DFT results

In experiments on HgTe (zinc blende, F-43m), the highest zone-centre phonon is 116 cm⁻¹ (film, 1.5 K, resonant Raman scattering). With MACE-MPA-0 (machine-learned potential), we obtain for cubic HgTe in F4̄3m, cubic (-4.5% isotropic strain within the (001) plane) (remark: without LO-TO splitting) a highest optical phonon frequency at Γ of 107 cm⁻¹.
Calculations on BaZnTe2O7 in Ama2 (-3% biaxial strain in the (001) plane) with r2SCAN+D3(BJ)+SOC yield a strain energy per atom of 17.44 meV per atom and a mean in-plane normal stress in the tension-positive convention of -6.939 GPa.